First-principles data

Nb₃V₃Mn₂ [R3m] / PET-OMat-S (machine-learned potential) / Hill shear modulus: 44.46 GPa / VRH Young's modulus: 123.9 GPa / C11: 248.4 GPa / C12: 159.0 GPa / C13: 172.2 GPa / C33: 236.2 GPa
In3PAsSb [Imm2] / revPBE+D3(BJ) / Hill shear modulus: 23.97 GPa / VRH Young's modulus: 62.77 GPa / Poisson's ratio (Voigt–Reuss–Hill average): 0.309 / empirical-model Hv: 3.620 GPa / longitudinal sound speed in the polycrystalline material: 4.024 km/s / shear sound speed (polycrystalline): 2.115 km/s
C3Si [P-4m2] / PET-OMAD-S (machine-learned potential) / Hill shear modulus: 245.3 GPa / VRH Young's modulus: 565.3 GPa / C11: 618.6 GPa / C12: 8.49 GPa / C13: 131.2 GPa / C33: 685.3 GPa
TaRuCoAl [P4mm] / MACE-MPA-0 (machine-learned potential) / Hill shear modulus: 96.38 GPa / VRH Young's modulus: 252.7 GPa / C11: 348.1 GPa / C12: 175.5 GPa / C13: 156.1 GPa / C33: 334.0 GPa
SnSiO₄ [F4̄3m] / DFT (PBEsol) / Hill shear modulus: 22.70 GPa / VRH Young's modulus: 63.70 GPa / C11: 124.3 GPa / C12: 101.9 GPa / C44: 36.29 GPa
Al₃Ga₂P₄As [R3m] / GFN1-xTB (tight binding) / Hill shear modulus: 36.72 GPa / VRH Young's modulus: 93.17 GPa / C11: 124.1 GPa / C12: 43.06 GPa / C13: 34.77 GPa / C33: 130.6 GPa
W₂AuAl₅ [P4/mmm] / EAM (force field) / Hill shear modulus: 25.93 GPa / VRH Young's modulus: 72.19 GPa / C11: 147.8 GPa / C12: 123.3 GPa / C13: 95.47 GPa / C33: 112.5 GPa
CoRu₂O₄ [Fd3̄m] / PET-OMat-S (machine-learned potential) / Hill shear modulus: 10.76 GPa / VRH Young's modulus: 31.61 GPa / C11: 185.5 GPa / C12: 161.2 GPa / C44: 9.91 GPa / Poisson's ratio (Voigt–Reuss–Hill average): 0.469
IrNi₃Ge₂Si₂ [Pm] / PET-OMat-S (machine-learned potential) / Hill shear modulus: 63.18 GPa / VRH Young's modulus: 167.2 GPa
C [Fd3̄m] / DFT (PBE) / Hill shear modulus: 518.4 GPa / VRH Young's modulus: 1113 GPa / C11: 1052 GPa / C12: 125.8 GPa / C44: 558.8 GPa [expt.: shear modulus 511.1 GPa (diamond, single crystal, unrelaxed, resolved on {111}<110> slip system, from measured elastic constants), Young's modulus 1140 GPa (single crystal, GHz ultrasonic interferometry), C11 1076 GPa (diamond, 300 K), C12 125 GPa (diamond, single crystal, 298 K, adiabatic), C44 576 GPa (diamond, single crystal, 298 K, adiabatic)]
MgO [Fm-3m] / DFT (PBEsol) / Hill shear modulus: 126.1 GPa / VRH Young's modulus: 299.2 GPa / C11: 297.4 GPa / C12: 90.04 GPa / C44: 143.7 GPa [expt.: shear modulus 130.3 GPa (cubic), Young's modulus 310 GPa (ceramic, typical value), C11 297.08 GPa (single crystal, 298 K), C12 95 GPa (cubic, single crystal, 298 K), C44 160 GPa (rocksalt, extrapolated to athermal (static) limit)]
ScAsSe₂Te [R3m] / PBE+D3(BJ) / Hill shear modulus: 32.18 GPa / VRH Young's modulus: 78.36 GPa / C11: 99.40 GPa / C12: 26.66 GPa / C13: 25.97 GPa
BeMg₃O₄ [I4̄2m] / PET-OMat-S (machine-learned potential) / Hill shear modulus: 70.75 GPa / VRH Young's modulus: 179.8 GPa / C11: 197.5 GPa / C12: 97.93 GPa / C13: 103.9 GPa / C33: 171.9 GPa
WMo₂C₃ [P6̄m2] / PET-OMAD-S (machine-learned potential) / Hill shear modulus: 225.8 GPa / VRH Young's modulus: 553.8 GPa / C11: 588.6 GPa / C12: 176.2 GPa / C13: 188.2 GPa / C33: 783.9 GPa
wurtzite InP [P63mc] / DFT (PBEsol) / Hill shear modulus: 31.93 GPa / VRH Young's modulus: 82.60 GPa / C11: 113.0 GPa / C12: 49.00 GPa / C13: 36.45 GPa [expt.: InP (F-43m): shear modulus 34.3 GPa (isotropic average of measured elastic constants), Young's modulus 89 GPa]
GaBNAs [P6̄m2] / PET-MAD-S 1.6+D3(BJ) (machine-learned potential) / Hill shear modulus: 40.41 GPa / VRH Young's modulus: 102.5 GPa / C11: 400.8 GPa / C12: 148.5 GPa / C13: -1.88 GPa / C33: 26.10 GPa
Ba₂SnZrO₆ [P4/mmm] / DFT (r2SCAN) / Hill shear modulus: 100.9 GPa / VRH Young's modulus: 250.5 GPa / C11: 303.1 GPa / C12: 87.23 GPa / C13: 89.72 GPa
HgGeO₃ [C2/m] / SevenNet-0 (machine-learned potential) (remark: doubtful: it relaxed to a cell whose proportions differ from the given one's by over 8%) / Hill shear modulus: 29.47 GPa / VRH Young's modulus: 80.52 GPa / Poisson's ratio (Voigt–Reuss–Hill average): 0.366 / longitudinal sound speed in the polycrystalline material: 4.116 km/s / shear sound speed (polycrystalline): 1.893 km/s / ΘD (elastic): 270.3 K
SiC [P6̄m2] / PET-OMAD-S (machine-learned potential) / Hill shear modulus: 135.6 GPa / VRH Young's modulus: 329.1 GPa / C11: 435.0 GPa / C12: 103.3 GPa / C13: 27.94 GPa / C33: 533.1 GPa [expt.: SiC (phase not stated): shear modulus 181 GPa (ceramic, 99.99% pure), Young's modulus 470 GPa (293 K)]
GaAl₂As₃ [I4̄m2] / GFN1-xTB (tight binding) / Hill shear modulus: 28.41 GPa / VRH Young's modulus: 74.16 GPa
tetragonal HfO₂ / DFT (r2SCAN) / Hill shear modulus: 64.29 GPa / VRH Young's modulus: 174.4 GPa / C11: 396.0 GPa / C12: 247.2 GPa / C13: 71.83 GPa [expt.: HfO2 (P21/c): shear modulus 109.2 GPa (powder, sonic resonance at room temperature), Young's modulus 283.6 GPa (powder, sonic resonance at room temperature)]
MnFeNi [P3m1] / SevenNet-0 (machine-learned potential) / Hill shear modulus: 108.8 GPa / VRH Young's modulus: 290.3 GPa / C11: 531.2 GPa / C12: 249.0 GPa / C13: 139.5 GPa / C33: 522.9 GPa [expt.: MnFeNi (alloy, Fm-3m): shear modulus 76.1 GPa (293 K)]
cubic RbPbI₃ / PET-OMAD-S (machine-learned potential) / Hill shear modulus: 6.50 GPa / VRH Young's modulus: 17.25 GPa / C11: 42.77 GPa / C12: 3.54 GPa / C44: 2.41 GPa / Poisson's ratio (Voigt–Reuss–Hill average): 0.327
wurtzite HgSe / MACE-MPA-0+D3(BJ) (machine-learned potential) / Hill shear modulus: 9.63 GPa / VRH Young's modulus: 26.92 GPa / C11: 56.52 GPa / C12: 41.20 GPa / C13: 32.50 GPa / C33: 72.41 GPa [expt.: HgSe (F-43m): shear modulus 14.8 GPa (isotropic average of measured elastic constants)]